Computed values

* MgCdZnSe3 (P3m1): HSE06 calculated width of the largest electronic gap close to EF 2.105 eV, calculated E_LUMO − E_HOMO 2.105 eV
* Zn2Sn2AsSb3 (C2), Bi dopant on a Sb site (site 1 of 2), 1/12 substitution: HSE06 calculated width of the largest electronic gap close to EF 0.327 eV, calculated E_LUMO − E_HOMO 0.327 eV
* Mg2C3 (C2/m), N substituting for C (5-fold site), 1 in 36: HSE06 calculated width of the largest electronic gap close to EF 1.958 eV, calculated E_LUMO − E_HOMO 0.000 eV
* MgC5P2H16O9Cl2 (P-1), neutral vacant C site (site 4 of 5), 70-atom simulation cell: r²SCAN+D3(BJ) calculated width of the largest electronic gap close to EF 5.124 eV, calculated E_LUMO − E_HOMO 5.124 eV
* MgCd3Te4 (P-43m), Ga dopant on a Cd site, 1/12 substitution: HSE06 calculated width of the largest electronic gap close to EF 1.290 eV, maximum local spin moment 0.155 μB
* orthorhombic MgGeN2: HSEsol calculated width of the largest electronic gap close to EF 4.255 eV, calculated E_LUMO − E_HOMO 4.255 eV [expt.: MgGeN2 (Pna21): band gap 4.28 eV (film, optical transmittance)]
* Na2H4NiSe2O10 (P-1), Cl substituting for O (site 4 of 5), 1 in 20: PBEsol calculated width of the largest electronic gap close to EF 0.802 eV, calculated E_LUMO − E_HOMO 0.304 eV
* Na2CdMnCl6 (R3), neutral Na vacancy (site 1 of 2), 30-atom cell: HSEsol calculated width of the largest electronic gap close to EF 3.385 eV, calculated E_LUMO − E_HOMO 0.000 eV, M_tot per cell 14 μB, maximum local spin moment 4.559 μB
* Ga4Se3S (C2/m), neutral Se-on-S antisite, 32-atom cell: HSE06+D3(BJ) calculated width of the largest electronic gap close to EF 1.988 eV, calculated E_LUMO − E_HOMO 1.988 eV
* BaCrSeO6 (C2): TASK (remark: doubtful) calculated width of the largest electronic gap close to EF 1.120 eV
* tetragonal ADA (H6AsNO4), C dopant on a N site, 1/4 substitution: HSE06 (remark: doubtful: the cell's symmetry or starting geometry may have kept it from a lower structure) calculated width of the largest electronic gap close to EF 5.129 eV, calculated E_LUMO − E_HOMO 0.000 eV, maximum local spin moment 0.221 μB
* AlN (Fm-3m): MS0 calculated width of the largest electronic gap close to EF 5.509 eV, calculated E_LUMO − E_HOMO 5.509 eV [expt.: AlN (2H, P63mc): band gap 6.2 eV (direct)]
* RbKAuSb (Ama2): HISS calculated width of the largest electronic gap close to EF 1.659 eV, calculated E_LUMO − E_HOMO 1.659 eV
* Ga5AlPAs5 (Cm), Sb dopant on an As site (site 4 of 5), 1/20 substitution: PBEsol calculated width of the largest electronic gap close to EF 0.712 eV, calculated E_LUMO − E_HOMO 0.712 eV
* SrCaCu2As2 (P-3m1): HSE06 calculated width of the largest electronic gap close to EF 0.539 eV, calculated E_LUMO − E_HOMO 0.539 eV
* TlZnCl3 (Cc), neutral vacant Cl site (site 3 of 3), 30-atom simulation cell: DD-PBE0 (remark: doubtful) calculated width of the largest electronic gap close to EF 3.130 eV